Computed values

TiNiPb [F-43m] (fixed TiPtPb cell) was studied in SCAN+rVV10, where its net magnetic moment μ equals 0.00 μB per atom.

Within TM, Ca4RuO6 [R-3c] is found to have a net magnetic moment μ of 0.18 μB per atom.

Within WC, FeCoPt4Ni4 [P4mm] is found to have a net magnetic moment μ of 0.88 μB per atom.

Co2PdFe4 [I4mm] was studied in HSE06 hybrid DFT, where its net magnetic moment μ equals 2.26 μB per atom.

Within GGA-PBEsol, Cr6In6P2N [C2/m] is found to have a net magnetic moment μ of 0.32 μB per atom.

Mn6GaSn [P4/mmm] was studied in GGA-PBEsol (remark: not the ground state; doubtful: the cells may be in different spin or electronic states, so their differences needn't come from the stated change), where its net magnetic moment μ equals 1.01 μB per atom.

TaVSn2Se8 [P-1] was studied in optB86b-vdW, where its net magnetic moment μ equals 0.12 μB per atom.

Within HSE06 hybrid DFT, triiron boride [I-42m] (+3% isotropic strain within the (001) plane) is found to have a net magnetic moment μ of 1.98 μB per atom.

Within GGA-PBEsol, barium cobalt niobate [P-3m1] is found to have a net magnetic moment μ of 0.20 μB per atom. As measured, it has a saturation moment per atom of 0.1 μB (powder, in a saturating field, 0.5 K, SQUID magnetometry).

Within HSE06+D3(BJ), Sr2NiO2Br2 [I4/mmm] (antiferromagnetic order between adjacent (101) planes) is found to have a net magnetic moment μ of 0.00 μB per atom.

Lu2FeAs2 [Cmc2_1] was studied in GGA-PBE, where its net magnetic moment μ equals 0.00 μB per atom.

Within optPBE-vdW, Nb3Cr5C4 [P4mm] (antiferromagnetic order between adjacent (110) planes) is found to have a net magnetic moment μ of 0.00 μB per atom.

Sr2CrTaO6 [P4/mbm] (antiferromagnetic order between adjacent (100) planes) was studied in r2SCAN meta-GGA, where its net magnetic moment μ equals 0.00 μB per atom.

Within DFT-LDA, TaMnNi5Rh [Pmmm] (-0.8% uniaxial deformation along [010]) is found to have a net magnetic moment μ of 0.50 μB per atom.

Co5In2Ni [R3m] (-1% isotropic strain within the (10-10) plane) was studied in HISS (remark: doubtful: the cells may be in different spin or electronic states, so their differences needn't come from the stated change), where its net magnetic moment μ equals 1.37 μB per atom.

Sc3Cu4 [I4/mmm] was studied in GGA-PBEsol, where its net magnetic moment μ equals 0.09 μB per atom.